Computed values

A (100)-oriented surface of rutile (titanium(IV) oxide) (film thickness 11.5 Å) was studied in DFT (LDA), where its conduction band minimum below the vacuum level equals 5.9 eV. In experiments on TiO2 (rutile, P42/mnm), the electron affinity is 4 eV (single crystal, vacuum-reduced n-type, derived using Au work function 4.9 eV, Au Schottky barrier height).
ordered W0.5Mo0.5Se1.5Te0.5 (P2/m) was studied in MACE-MPA-0+D3(BJ) (machine-learned potential), where its cell volume per atom equals 22 A^3/atom.
A (100)-oriented surface of ordered AgTiSi0.5Ge0.5 (Pmn2_1) (film thickness 5.7 Å) was studied in DFT-PBEsol, where its work function Φ equals 4.3 eV.
A (100)-oriented surface of ordered Cd0.5Hg0.5S (Pmn2_1) (film thickness 8.3 Å) was studied in DFT (LDA), where its conduction band minimum below the vacuum level equals 4.7 eV.
Ge at the Si position in titanium monosilicide (Cmmm) (25% Ge doping) was studied in LDA+SOC, where its DOS near EF (about ±0.4 eV) equals 0.618 states/eV per atom.
A (110)-oriented surface of thortveitite-type YDS (film thickness 5.4 Å) was studied in PBE0@PBE, where its computed smallest direct gap equals 6.145 eV.
A (11-20)-oriented surface of Ga2NP (P3m1) (film thickness 5.3 Å) was studied in SevenNet-l3i5 (machine-learned potential), where its γ_surf equals 0.4 J/m².
An ultrathin sheet of copper indium ditelluride (P-4m2) (N = 5 layers) was studied in PBEsol+D3(BJ), where its conduction band minimum below the vacuum level equals 4.1 eV.
Within PW91, a (001)-oriented surface of W2Mo intermetallic (I4/mmm) (film thickness 4.7 Å) is found to have a DOS near EF (about ±0.2 eV) of 1.942 states/eV per atom.
A (100)-oriented surface of potassium silver telluride KAgTe (P4/nmm) (film thickness 14.2 Å) was studied in r²SCAN+D4, where its computed energy band gap equals 1.3 eV.
ordered LiZnAs0.75P0.25 (P-43m) was studied in WC (remark: doubtful: it includes the strain energy of another functional's geometry), where its LiZnP–LiZnAs mixing energy (F-43m endmembers as reference) equals 3.391 meV/atom.
An ultrathin sheet of W3S4Se2 (Cm) (layer number N = 1) was studied in r²SCAN+rVV10 (remark: doubtful), where its ionization potential equals 5.9 eV.
Within DFT (LDA), an ultrathin sheet of α-germanium(II) sulfide (layer number N = 1) (remark: doubtful) is found to have a cleaving energy of 0.6 J/m².
A neutral N vacancy in wurtzite GaN (P63mc) (36-atom cell, N-rich) was studied in DFT (r2SCAN) (remark: doubtful: it includes the strain energy of another functional's geometry), where its energy of formation equals 4.4 eV.
the cesium manganese sulfide Cs2Mn3S4 (Ibam) was studied in DFT-PBEsol (remark: not the ground state), where its unit cell dimension a equals 5.987 angstrom, its cell length b equals 11.45 angstrom and its c equals 13.80 angstrom. Measurements on Cs2Mn3S4 (Ibam) find a = 5.94, b = 11.49, c = 14.169 Å (diffraction, on the paper's own axes).
Neutral antisite Ni on the Cu sublattice in NiCu2 intermetallic (I4/mmm) (27 atoms per supercell) was studied in DFT-PBE, where its DOS near EF (about ±0.4 eV) equals 0.835 states/eV per atom.
Within PBE+rVV10L, ordered ZrSi0.5Ge0.5 (P2_1/m) is found to have a DOS near EF (about ±0.4 eV) of 0.329 states/eV per atom.
Within MACE-MPA-0 (machine-learned potential), a neutral C-site vacancy in Ge3C (R3m) (28-atom supercell, Ge-rich conditions) is found to have an energy of formation of 0.1 eV.
Within PET-OMat-S (machine-learned potential), Bi at the Si position (next to 4 Si) in ordered Sn0.25Ge0.125Si0.625 (R3m) (substituted fraction x = 1/20) is found to have a ΔE_sub of 1.0 eV.
Within DFT-PBEsol, a (001)-oriented surface of platinum cobalt silicide PtCo2Si6 (Immm) (film thickness 5.7 Å) is found to have a DOS near EF (about ±0.2 eV) of 0.405 states/eV per atom.
Within DFT-PBE, neutral antisite Sb on the Te sublattice (next to 3 Ge and 3 Te) in rhombohedral GST-124 (28 atoms per supercell) is found to have an average outward displacement of the defect's nearest neighbors of -0.074 angstrom and a maximum change in position of a host atom of 0.176 angstrom.
Within DFT-PBE, a (010)-oriented surface of ordered Sn0.5Si0.5O2 (Cmmm) (film thickness 12.9 Å) is found to have an ionization potential of 7.2 eV.
Within DFT-PBEsol, the (110) surface of Heusler LiPd2Ga (Fm-3m) (6.3 Å film) (remark: doubtful) is found to have a DOS near EF (about ±0.2 eV) of 0.261 states/eV per atom.
Within SCAN, MnWO4 (P2/c) is found to have a net magnetic moment μ of 0.8 Bohr magnetons per atom.
A neutral Ru-site vacancy (site 1 of 3) in Ru5CuAl6 intermetallic (Cmmm) (24 atoms per supercell) was studied in DFT-PBEsol, where its DOS near EF (about ±0.4 eV) equals 0.500 states/eV per atom.
Within DFT (r2SCAN), a neutral Au-site vacancy in AuSn4 intermetallic (C2/c) (30 atoms per supercell) is found to have a DOS near EF (about ±0.4 eV) of 0.408 states/eV per atom.
the lead tin sulfide PbSnS2 (Pmc2_1) was studied in HSE06@PBE, where its computed energy band gap equals 1.5 eV. As measured, PbSnS2 (Pnma) has an optical gap of 1.05 eV.
Within DFT-PBEsol, Cd3F2Br2Cl2 (Fmmm) is found to have a cell volume per atom of 28 A^3/atom.
Within DFT-PBE, the zirconium ruthenium nitride ZrRuN2 (R-3m) is found to have a unit cell dimension a of 3.316 angstrom, a c of 13.45 angstrom, a calculated density of 8.566 g cm⁻³, an average distance from each atom to its closest neighbor of 2.198 angstrom and a shortest interatomic contact of 2.176 angstrom.
The neutral Pd self-interstitial in kotulskite (palladium monotelluride) (32 atoms per supercell) was studied in AM05, where its DOS near EF (about ±0.4 eV) equals 0.503 states/eV per atom.
Within DFT-PBE, B at the Si position in ordered Ge0.875Si0.125 (P3m1) (substituted fraction x = 1/4) (remark: doubtful: it includes the strain energy of another functional's geometry) is found to have a ΔE_sub of 1.0 eV.
Within DFT (r2SCAN), a (110)-oriented surface of gamma titanium monoaluminide (film thickness 10.0 Å) is found to have a DOS near EF (about ±0.2 eV) of 0.806 states/eV per atom.